| compound | symmetry | system | theory | net spin moment [Bohr magnetons per atom] | experimental value |
|---|---|---|---|---|---|
| B2 MnNi | - | - | DFT-PBEsol | 2.15 | - |
| HoB2 | P6/mmm | +2% biaxial strain in the (0001) plane, other dimensions held | DFT-r2SCAN | 1.33 | unstrained HoB2 (P6/mmm): saturation moment per atom 3.003 μB (single crystal, 2 K, SQUID magnetization at 5 T along the easy axis) |
| CaIrO3-type F₃NaNi | - | - | DFT-r2SCAN | 0.40 | F3NaNi (phase not stated): saturation moment per atom 0.0118 μB (in a saturating field, 77 K, weak ferromagnetic moment of canted antiferromagnet) |
| DyAlO3 | R-3c | on the lattice of PrAlO3 | DFT-PBEsol | 1.00 | - |
| Cs2AuMnCl6 | P-3m1 | at 6 GPa | DFT-PBE | 0.40 | - |
| MnS₃Si | - | ultrathin sheet, at the lattice parameters of ZnSiS₃ | DFT-PBE | 0.55 | - |
| Se₄SnV | P3m1 | -3% isotropic strain within the (0001) plane | r2SCAN+rVV10 | 0.18 | - |
| Na₃P₂V | Ibam | - | DFT-PBE | 0.03 | - |
| Co₃Fe₅NiPt | Amm2 | -1% isotropic strain within the (001) plane | DFT-PBEsol | 1.81 | - |
| L12 MnNi₃ | - | -0.5% isotropic strain within the (111) plane | DFT-PBE | 1.14 | unstrained MnNi3 (Cu3Au(L1_2) type, ordered, Pm-3m): saturation moment per atom 1.1 μB (extrapolated to 0 K, highest reported value) |
| Bi₂FeK₄ | C222₁ | - | DFT-PBE | 0.46 | - |
| AsBiCaMn | I4/mmm | +3% isotropic strain within the (001) plane | DFT-r2SCAN | 0.00 | - |